Computed values

crystal	symmetry	theory	remark	volume per atom [A^3/atom]	observed
β-RhBi<sub>2</sub>	-	r2SCAN meta-GGA	-	26.3	RhBi2 (P21/c): volume = 24.14 Å³/atom (diffraction)
LuO<sub>2</sub>	C2/m	GGA-PBEsol	-	11.9	-
InAlGaSe<sub>3</sub>	Cm	PET-OMAD-S+D3(BJ) (machine-learned potential)	-	24.2	-
Ta<sub>3</sub>Mo<sub>2</sub>	I4/mmm	PET-MAD-S 1.6 (machine-learned potential)	-	17.1	-
FrAgSnCl6	P312	SOGGA	-	33.9	-
Sr2Rh3Sb4	Fmmm	GGA-PBEsol	-	22.8	-
AuN2Te	P-1	HSE06+D3(BJ)	-	25.1	-
KAu<sub>2</sub>AsSe<sub>4</sub>	I222	GGA-PBEsol	doubtful: two programs disagree under PBEsol	27.8	-
Sc<sub>3</sub>GeS<sub>2</sub>	P-3m1	r2SCAN meta-GGA	-	18.9	-
Zr<sub>4</sub>MoGa<sub>3</sub>	I4/mcm	r2SCAN meta-GGA	-	18.7	-
CdZn3STe3	Cm	HSE06 hybrid DFT	-	28.1	-
Hf2Zr2Pt3Au	I4mm	PET-OMat-S (machine-learned potential)	-	19.3	-
MnGaB	Cmmm	r2SCAN meta-GGA	-	10.8	-
SrCaHf<sub>2</sub>Sb<sub>4</sub>	P2/m	r2SCAN meta-GGA	-	29.1	-
Al<sub>2</sub>PN	Cm	GGA-PBEsol	-	14.6	-
ZrTi<sub>7</sub>Au<sub>2</sub>Ag<sub>2</sub>	I4mm	GGA-PBEsol	-	17.1	-